Calculations on In2Ga2SeTe3 (Fmm2) (+3% uniaxial strain along [010]) with DFT (PBE) yield a strain energy per atom of 2.177 meV/atom and a σ (uniaxial, tension positive) of 0.784 GPa.

With r2SCAN meta-GGA, we obtain for MnTe (F-43m) (at 3 GPa) a magnetic moment per atom of 2.50 Bohr magnetons per atom.

With HSE06@PBE, we obtain for WMo₃S₄Se₄ (Pm, no. 6) (+2% biaxial strain in the (001) plane, other dimensions held) a calculated bandgap energy of 1.00 eV.

Calculations on O3-type NaRuO₂ with RPBE yield a magnetic moment per atom of 0.25 Bohr magnetons per atom.

Calculations on TiVO4 (P21/c) with revTPSS yield an electronic density of states near the Fermi level (within about 0.4 eV) of 0.400 states/eV per atom, a spin polarization ratio near the Fermi energy of 96.35 % and a largest local spin magnetic moment μ_spin of 0.951 μB.

With GFN1-xTB (tight binding), we obtain for an atomically thin sheet of PbSe (remark: without LO-TO splitting) a highest optical phonon frequency at Γ of 199 cm⁻¹.

Calculations on Os2P2NF (Pc) with DFT (PBE) yield a hole effective mass m_h* harmonically averaged over directions of 0.733 m_e.

With PET-MAD-S 1.6 (machine-learned potential), we obtain for TlAlH4 (I4/mcm) a formation energy per atom of 0.10 eV per atom.

Measurements on ZnS (F-43m) find a volume of 20.51 Å³/atom (diffraction). Calculations on zinc-blende ZnS (F-43m) with SevenNet-l3i5 (machine-learned potential) yield a cell volume per atom of 20.2 A^3/atom.

Calculations on an atomically thin sheet of ordered In₀.₅Ga₀.₅S with r2SCAN meta-GGA (remark: without LO-TO splitting) yield a highest optical phonon frequency at Γ of 328 cm⁻¹.

In the lab, PbHfO3 (orthorhombic perovskite, Pbam) shows a bulk modulus of 142 GPa. With CHGNet 0.3.0 (machine-learned potential), we obtain for cubic PbHfO3 (Pm-3m) a bulk modulus K of 170 GPa.

Calculations on InAlPSb (P3m1, no. 156) with PET-OMat-S (machine-learned potential) (remark: without LO-TO splitting) yield a highest optical phonon frequency at Γ of 395 cm⁻¹.

With DFT (PBEsol), we obtain for Sn4C9Si3 (P3m1) a formation energy per atom of 0.84 eV per atom.

With r2SCAN meta-GGA, we obtain for ordered K₀.₅Na₀.₅I (R3̄m, no. 166) (-1.5% biaxial strain in the (0001) plane) a calculated bandgap energy of 4.45 eV.

Calculations on HfTi2GeO8 (Pm) with SevenNet-l3i5 (machine-learned potential) yield a formation energy per atom of -2.74 eV per atom.

With r2SCAN meta-GGA, we obtain for ordered CdS₀.₅Te₀.₅ (P6₃mc, no. 186) (P3m1 order with 50% unlike pairs) an energy relative to the P3m1 ordering with 25% unlike pairs of 5.072 meV/atom.

With PBEsol+D3, we obtain for CO₂ (C2/c, no. 15) a conduction-band effective mass of 0.95 m_e.

With PBE+D3, we obtain for AgGaSeTe (P3m1, no. 156) (-1.6% uniaxial strain along [0001]) an electronic density of states near the Fermi level (within about 0.2 eV) of 0.356 states/eV per atom and an average Fermi velocity of 6.308 10⁵ m/s.

With r2SCAN meta-GGA, we obtain for PtInAl (F-43m) a formation energy per atom of -0.70 eV per atom.

Calculations on an atomically thin sheet of BiInSe₃ (+0.8% biaxial strain in its plane) with DFT (PBE) (remark: without LO-TO splitting) yield a highest optical phonon frequency at Γ of 185 cm⁻¹.

Calculations on TlAlF₄ (I4/mcm, no. 140) (+1.5% biaxial strain in the (110) plane, other dimensions held) with DFT (PBEsol) yield a calculated smallest valence-to-conduction band gap at the same k-point of 4.089 eV.

Calculations on BTaC₂ (P6₃mc, no. 186) with r2SCAN+rVV10 yield a conduction-band effective mass of 0.12 m_e.

Measurements on unstrained ZnO (P63mc) find a highest zone-centre phonon of 551.7 cm⁻¹ (single crystal, 10 K, inelastic neutron scattering). With Tersoff (force field), we obtain for B4 ZnO (-2.4% biaxial strain in the (0001) plane, other dimensions held) (remark: without LO-TO splitting) a highest optical phonon frequency at Γ of 708 cm⁻¹.

With mBJ, we obtain for SnGe₂SiO₈ (Pmmm, no. 47) (+1.5% biaxial strain in the (001) plane, other dimensions held) a calculated bandgap energy of 2.64 eV.